We ran revPBE+D3 on cubic Dy2O3 (remark: 4f levels left out) and found that its computed least direct gap is 4.16 eV. In the lab, Dy2O3 (Ia-3) shows a band gap of 4.9 eV (optical edge).
We ran r²SCAN+D3, with HSE06's ε∞ on LiGdF4 (I41/a) and found that its static dielectric constant is 7.9.
We ran revPBE on uvarovite (Ca3Cr2Si3O12) and found that its volume is 11.4 Å³/atom. Experiment gives Ca3Cr2Si3O12 (Ia-3d) a volume of 10.79 Å³/atom (diffraction).
When orthorhombic LaNi (Cmcm) is calculated with PET-OMat (a learned potential that was trained on PBE), at its own relaxed structure and not DFT's, the volume is 22.7 Å³/atom.
We ran AM05 on D024 HfPd3 (P63/mmc) and found that its formation energy is -0.91 eV/atom. Experimentally, it has a formation enthalpy of -354 kJ/mol, or -0.9172 eV/atom (powder, direct synthesis calorimetry).
When pyrite FeS2 (Pa-3) is calculated with vdW-DF3-opt2, the net magnetic moment is 0.00 μB/atom.
When ε-FeSi (P213) is calculated with OFR2, the spin moment of Fe is 0.00 μB.
We ran optB86b-vdW on Y2Mo4O15 (P21/c) and found that its formation energy is -2.55 eV/atom.
When chalcopyrite CdSiAs2 is calculated with optB86b-vdW, the lattice constant a is 5.925 Å and the lattice constant c is 10.989 Å. Experimentally, it has a = 5.884, c = 10.882 Å (chalcopyrite, 298 K).
We ran rev-vdW-DF2 on tetragonal TmNi2B2C (I4/mmm) and found that its longitudinal speed of sound is 5.95 km/s, its transverse speed of sound is 3.01 km/s and its Debye temperature is 452 K. In experiments on TmNi2B2C (phase not stated), the Debye temperature is 320 K (1.5 to 400 K, calorimetric, specific heat).
When α-BaZn2As2 (geometry optimized with r2SCAN) is calculated with mBJ, the computed band gap is 0.78 eV. As measured, BaZn2As2 (tetragonal ThCr2Si2-type (beta), I4/mmm) has a band gap of 0.23 eV (ceramic, four-probe dc conductivity).
We ran r²SCAN0 on tetragonal Cs2Ag2TiS4 (P42/mcm) and found that its computed band gap is 3.32 eV. Experimentally, it has a band gap of 2.44 eV (optical absorption).
We ran r²SCAN0 on tetragonal RuO2 (P42/mnm) and found that its spin moment of Ru is 1.13 μB.
We ran HSEsol on IrS2 (Pnma) and found that its computed band gap is 1.35 eV. In experiments on it, the optical gap is 0.9 eV (orthorhombic, polycrystal, p-type).
We ran OFR2 on orthorhombic NaGe3P3 (Pmc21) and found that its formation energy is -0.19 eV/atom.
When tetragonal BaMoO4 is calculated with PBE (remark: the highest polar mode's), the TO phonon at Γ is 789 cm⁻¹.
When PbF2 (Fm-3m) is calculated with vdW-DF-cx, the isotropic shear modulus is 23.1 GPa, the isotropic Young's modulus is 62.6 GPa, the isotropic Poisson's ratio is 0.357, the elastic constant C11 is 108 GPa, the elastic constant C12 is 55.6 GPa and the elastic constant C13 is 55.6 GPa. In experiments on PbF2 (Fm-3m), the shear modulus is 22.7 GPa (β), the Young's modulus is 60.6 GPa (β), the Poisson's ratio is 0.334 (fluorite, 298 K, Hill average of single-crystal elastic constants, resonance), the C11 is 88.8 GPa (fluorite, single crystal) and the C12 is 47.2 GPa (fluorite, single crystal).
We ran AM05 on C15 CaAl2 (Fd-3m) and found that its lattice constant a is 7.933 Å. As measured, it has a = 8.04 Å (C15 (Cu2Mg type), diffraction).
When alpha-SrTa2O6 is calculated with PBEsol, the formation energy is -3.09 eV/atom.
When sanmartinite (ZnWO4) is calculated with optB86b-vdW, the volume is 11.1 Å³/atom. In experiments on ZnWO4 (P2/c), the volume is 11.07 Å³/atom (293 K, diffraction).
When tetragonal scheelite BiVO4 is calculated with BLYP, the volume is 13.6 Å³/atom. Experimentally, BiVO4 (Pbcn) has a volume of 13.51 Å³/atom (diffraction).
When ZnO is calculated with r²SCAN, the formation energy is -1.64 eV/atom. Measurements on it find a formation enthalpy of -348.3 kJ/mol (zincite, 298 K).
We ran r²SCAN0 on tetragonal NdTe2 (P4/nmm) and found that its volume is 30.7 Å³/atom. Experiment gives it a volume of 29.30 Å³/atom (diffraction).
We ran r²SCAN on 1:2 ordered perovskite Ba3MgTa2O9 and found that its volume is 13.7 Å³/atom. When Ba3MgTa2O9 (P-3m1) is measured, the volume is 13.65 Å³/atom (diffraction).
When KCl is calculated with r²SCAN-L, the volume is 30.5 Å³/atom. As measured, KCl (Fm-3m) has a volume of 31.15 Å³/atom (diffraction).
When beta-MnS (F-43m) is calculated with optB88-vdW (remark: in its own antiferromagnetic order), the net magnetic moment is 0.00 μB/atom.
We ran r²SCAN-L on A15 Ti3Au and found that its lattice constant a is 5.099 Å. As measured, it has a = 5.094 Å (A15).
When eskolaite (Cr2O3) is calculated with r²SCAN, the bulk modulus is 234 GPa. In the lab, Cr2O3 (R-3c) shows a bulk modulus of 231 GPa (eskolaite, isothermal, high-pressure XRD).
When orthorhombic InVO4 (Cmcm) is calculated with r²SCAN, the elastic constant C33 is 151 GPa, the elastic constant C44 is 49.0 GPa and the elastic constant C66 is 36.6 GPa.
When Co2SiO4 (Pnma) is calculated with r²SCAN+D4, the net magnetic moment is 0.21 μB/atom.
When orthorhombic ZrPd (Cmcm) is calculated with PBE+D3, the lattice constant a is 3.209 Å, the lattice constant b is 10.330 Å and the lattice constant c is 4.446 Å.
When rhombohedral AgTaO3 (R3c) is calculated with HSE06+D3, the computed band gap is 3.43 eV.